Computed values

Experiment gives bulk LiCl (Fm-3m) a band gap of 9.4 eV. When the (110) surface of rock-salt LiCl [Fm-3m] (5.4 Å film) is calculated with MS2, the calculated minimum direct energy gap is 5.144 eV. When AuCuSnBi [Pmm2, orthorhombic] is calculated with PET-OMat-S (machine-learned potential), the compression modulus is 71 GPa. When the (001) surface of MoOSe [P213] (11.1 Å film) is calculated with PBE (remark: doubtful: the cells may differ in a second way, such as a distortion that only some of them made, so their differences needn't come from the stated change), the calculated band gap E_g is 0.00 eV. We ran LDA on a neutral Sb-on-Te antisite (SbTe) (3-fold site) in a sheet of AsSbSTe2 (biaxial strain ε_∥ = +1.6%, cell size 35 atoms) (remark: doubtful) and found that its WF is 5.92 eV. When a neutral missing Ba atom (VBa) in Ba2TiPbO6 [P4mm, tetragonal] (30-atom host supercell) is calculated with PBE, the calculated max. energy gap near E_F is 0.765 eV and the calculated gap between the highest occupied and lowest unoccupied levels is 0.000 eV. We ran PBE on a N substitutional on C (NC) (next to 6 Nb) in Nb2TiC3 [P-3m1, trigonal] (x_N = 16.7%) and found that its lattice parameter a is 3.131 Å, its c-axis lattice parameter is 7.658 Å, its ⟨d_NN⟩ (dopant site, 6-fold coordination) is 2.241 Å and its change in cell volume per atom is -0.660 %. We ran HSE06@PBE on MgCdF4 [P4/mmm, tetragonal] and found that its calculated band gap E_g is 6.03 eV. We ran PBE on Ti4W2NbMoSi8 [Amm2] and found that its formation energy from the elements is -0.35 eV atom⁻¹. When Ba3Zr2SnO9 [Cmmm, orthorhombic] is calculated with PBE, the V/N is 14.9 Å³/atom. When the PtNi2(0 0 1) surface [Immm, orthorhombic] (thickness t = 7.7 Å) is calculated with r2SCAN (remark: doubtful: it includes the strain energy of another functional's geometry), the specific surface energy is 2.17 J m-2. When a neutral Al-on-P antisite in wurtzite AlP [P63mc] (36-atom cell, Al-rich) is calculated with AM05 (remark: doubtful: it includes the strain energy of another functional's geometry), the ΔE_f is 3.38 eV. We ran SCAN on a neutral Se vacancy in Se [P3121] (27-atom cell, from the pure elements) (remark: doubtful: it includes the strain energy of another functional's geometry) and found that its ΔE_f is 1.00 eV.